Experimentally, SYb (Fm-3m) has a zone-centre TO phonon of 203 cm⁻¹ (77 K, IR). When NaCl-type SYb is calculated with revPBE+D3, the TO phonon at Γ is 247 cm⁻¹. We ran PBE0 on AsNaS$_{2}$ (space group P2$_{1}$/c, #14) and found that its lattice constant a is 5.946 Å, its lattice constant b is 11.657 Å, its lattice constant c is 5.592 Å and its cell angle β is 89.58 degrees. We ran PBEsol on RbFeMo2O8 (space group P-3m1) (remark: the highest polar mode's) and found that its TO phonon at Γ is 944 cm⁻¹. Experimentally, Na2Te (Fm-3m) has a = 7.329 Å (antifluorite). When antifluorite Na$_{2}$Te is calculated with revPBE+D3, the lattice constant a is 7.143 Å. In the lab, BiI3 (R-3) shows a smallest direct gap of 1.96 eV (single crystal, spectroscopic ellipsometry). We ran B3LYP on rhombohedral BiI3 (space group R-3) (remark: it relaxed far from the starting structure) and found that its theoretical least direct gap is 3.70 eV. In the lab, NiS (P63/mmc) shows a formation enthalpy of -92.8 kJ/mol, or -0.481 eV/atom (NiAs type, 298 K). When α-NiS (space group P63/mmc) is calculated with LDA, the formation energy is -0.43 eV per atom. Experiment gives SY (Fm-3m) a volume of 20.65 Å³/atom (diffraction). When NaCl-type SY is calculated with revTPSS, the volume is 21.0 Å³ per atom. When Al$_{2}$MnO$_{4}$ spinel (space group Fd$\bar{3}$m, #227) is calculated with revPBE, the volume is 10.3 Å³ per atom. We ran B3LYP on rutile F$_{2}$Fe and found that its theoretical least direct gap is 4.06 eV. Measurements on B6Si (Pnnm) find a band gap of 0.5 eV (approximate). When B$_{6}$Si (space group Pm$\bar{3}$m, #221) is calculated with PBEsol, the theoretical band gap is 0.07 eV. We ran rev-vdW-DF2 on CoZr$_{2}$ (space group I4/mcm, #140) and found that its spin moment of Zr is 0.00 μB and its spin moment of Co is 0.00 μB. In the lab, NiTi (Pm-3m) shows a = 3.01 Å (CsCl type). When NiTi austenite is calculated with HSE06+D3, the lattice constant a is 2.969 Å. As measured, GdRu2 (P63/mmc) has a saturation moment per atom of 2.12 μB (C14). We ran RPBE on GdRu2 (space group P63/mmc) and found that its net magnetic moment is 2.25 μB per atom. When Cu3Au-type CrPt$_{3}$ is calculated with r2SCAN, the formation energy is -0.34 eV per atom. Experimentally, ErSi2 (P6/mmm) has a = 3.799, c = 4.09 Å (hexagonal, AlB2 type, Si-deficient, also given as ErSi1.7). We ran HSEsol on ErSi2 (space group P6/mmm) and found that its lattice constant a is 4.023 Å and its lattice constant c is 3.852 Å. We ran vdW-DF3-opt2 on Al$_{20}$LaV$_{2}$ (space group Fd$\bar{3}$m, #227) and found that its formation energy is -0.22 eV per atom. We ran r2SCAN on B$_{4}$C (space group Cm, #8) and found that its volume is 7.2 Å³ per atom. In the lab, MnSiO3 (P21/c) shows a bulk modulus of 102 GPa (clinopyroxene P21/c). When MnSiO3 (space group P21/c) is calculated with rev-vdW-DF2, the bulk modulus is 83 GPa. When Ca (Fm-3m) is measured, the bulk modulus is 17.2 GPa (fcc, 298 K, annealed). When α-Ca is calculated with HSE06+D3, the bulk modulus is 18 GPa. In experiments on SbO2 (Pna21), the formation enthalpy is -907.5 kJ/mol for Sb2O4 (cervantite, 298.15 K). We ran BEEF-vdW on SbO2 (space group Pna21) and found that its formation energy is -1.32 eV per atom. When ISSc (space group Pmmn, #59) is calculated with r2SCAN+rVV10, the cohesive energy is 4.79 eV per atom. When Nd$_{3}$Te$_{4}$ (space group I$\bar{4}$3d, #220) is calculated with r2SCAN, the formation energy is -1.68 eV per atom. In experiments on NaNbO3 (Pbcm), the band gap is 3.78 eV (295 K, spectroscopic ellipsometry). We ran r2SCAN0 on antiferroelectric orthorhombic NaNbO$_{3}$ (space group Pbcm, #57) and found that its theoretical band gap is 5.03 eV. When chalcopyrite CuGaS$_{2}$ (space group I$\bar{4}$2d, #122) is calculated with r2SCAN+D4 (remark: the highest polar mode's), the TO phonon at Γ is 368 cm⁻¹.